Calculated properties

Task: estimate the optB88-vdW result for Ba2ZnV2O8 (P21/c).
Answer: ΔEf -2.86 eV/atom

Task: estimate the optB86b-vdW result for hauerite (manganese disulfide) (#205).
Answer: ΔEf -0.58 eV/atom
In experiments on it, the formation enthalpy is -224 kJ/mol (298 K).

Task: estimate the PET-OMATPES (a learned potential that was trained on r2SCAN), at its own relaxed structure and not DFT's result for NiAs-type PtPb.
Answer: ΔEf -0.32 eV/atom
Measurements on it find a formation enthalpy of -69.39 kJ/mol (high-temperature direct synthesis calorimetry).

Q: What does BEEF-vdW, with its ensemble's spread give for α-NbO2 (I41/a)?
A: The ΔEf is -2.53 eV/atom.
As measured, it has a formation enthalpy of -812 kJ/mol (298 K).

Q: What does PBE give for platinum diselenide (#164) (remark: it relaxed far from the starting structure)?
A: The ΔEf is -0.40 eV/atom.

Q: What does r2SCAN+rVV10 give for filled skutterudite LaOs₄Sb₁₂?
A: The ΔEf is -0.26 eV/atom.

Q: What does r2SCAN give for CaC2-type gadolinium dicarbide?
A: The ΔEf is -0.31 eV/atom.
As measured, it has a formation enthalpy of -25 kcal/mol, or -0.361 eV/atom (298 K).

Task: estimate the PBE result for MnPSe3 (R-3).
Answer: ΔEf -0.27 eV/atom

Q: What does PBEsol give for strontium aluminate (#4)?
A: The ΔEf is -3.08 eV/atom.
As measured, it has a formation enthalpy of -554.98 kcal/mol (298 K).

Q: What does PBE0 give for InSb₂S₄Cl (#12)?
A: The ΔEf is -0.53 eV/atom.

Task: estimate the r2SCAN+rVV10 result for K₂CuGa₃Se₆ (#15).
Answer: ΔEf -0.94 eV/atom

Q: What does PBE0 give for chalcopyrite AgGaS2 (I-42d)?
A: The ΔEf is -0.65 eV/atom.
When it is measured, the formation enthalpy is -302.8 kJ/mol, or -0.7846 eV/atom (298 K, EMF).

Q: What does BLYP give for rhombohedral titanium(III) fluoride?
A: The ΔEf is -3.50 eV/atom.
Experiment gives it a formation enthalpy of -343.1 kcal/mol (298 K).

Q: What does r2SCAN give for iodargyrite (silver(I) iodide)?
A: The ΔEf is -0.31 eV/atom.
In the lab, it shows a formation enthalpy of -61.8 kJ/mol (iodargyrite, 298 K).

Q: What does BEEF-vdW, with its ensemble's spread give for orthorhombic germanium(IV) sulfide?
A: The ΔEf is -0.34 eV/atom.
When GeS2 (phase not stated) is measured, the formation enthalpy is -125.4 kJ/mol (298 K).

Q: What does BEEF-vdW give for TlTaS₃ (#62)?
A: The ΔEf is -0.83 eV/atom.

Task: estimate the BEEF-vdW result for Sr₂Co₂O₅ (#46).
Answer: ΔEf -1.87 eV/atom

Task: estimate the B3LYP result for tetragonal pentamolybdenum trisilicide (#140).
Answer: ΔEf -0.21 eV/atom
Experimentally, it has a formation enthalpy of -285 kJ/mol (298 K).

Q: What does BEEF-vdW, with its ensemble's spread give for sodium chlorate (#198)?
A: The ΔEf is -0.67 eV/atom.
Experimentally, it has a formation enthalpy of -365.8 kJ/mol (298 K).

Q: What does MACE-MPA-0 (a learned potential that was trained on PBE), at its own relaxed structure and not DFT's give for WCl4 (C2/m) (remark: in space group Immm)?
A: The ΔEf is -0.83 eV/atom.
Experimentally, WCl4 (C2/m) has a formation enthalpy of -106 kcal/mol, or -0.919 eV/atom (298 K).

Q: What does optB88-vdW give for cubic perovskite potassium tantalum oxide?
A: The ΔEf is -2.97 eV/atom.
As measured, it has a formation enthalpy of -1408 kJ/mol, or -2.919 eV/atom (perovskite, powder, calorimetry).

Q: What does r2SCANh give for γ'-MoC (P63/mmc)?
A: The ΔEf is 0.10 eV/atom.
In the lab, MoC (phase not stated) shows a formation enthalpy of -2 kcal/mol (298 K).

Q: What does vdW-DF2 give for lithium hydroxide (#129)?
A: The ΔEf is -1.73 eV/atom.
Measurements on LiOH (P4/nmm) find a formation enthalpy of -487.2 kJ/mol (tetragonal, 298 K).

Q: What does vdW-DF-cx give for zircon-type ytterbium orthovanadate?
A: The ΔEf is -2.83 eV/atom.

Q: What does PBEsol give for barium azide (#11)?
A: The ΔEf is -0.27 eV/atom.
In experiments on it, the formation enthalpy is -22.26 kJ/mol, or -0.03296 eV/atom (thermochemical measurement).

Task: estimate the HSEsol result for Zn2MoO4(TeO3) (P21).
Answer: ΔEf -1.60 eV/atom

Q: What does r2SCANh give for B20 rhenium monosilicide?
A: The ΔEf is -0.34 eV/atom.
When ReSi (P213) is measured, the formation enthalpy is -10.2 kcal/mol (cubic).

Q: What does LAK give for MoPt2-type VPt₂ (#71)?
A: The ΔEf is -0.58 eV/atom.
Experiment gives VPt2 (Immm) a formation enthalpy of -111.6 kJ/mol (direct synthesis calorimetry at 1473 K).

Q: What does r2SCAN give for CsLu₇S₁₁ (#64)?
A: The ΔEf is -2.30 eV/atom.

Task: estimate the BEEF-vdW, with its ensemble's spread result for orthorhombic chrome carbide.
Answer: ΔEf -0.07 eV/atom
As measured, it has a formation enthalpy of -85.35 kJ/mol, or -0.1769 eV/atom.

Q: What does PBEsol give for rhombohedral perovskite caesium germanium iodide?
A: The ΔEf is -0.84 eV/atom.

Task: estimate the PBEsol result for monoclinic digallium triselenide.
Answer: ΔEf -0.56 eV/atom
In the lab, Ga2Se3 (cubic, F-43m) shows a formation enthalpy of -408.8 kJ/mol (298 K).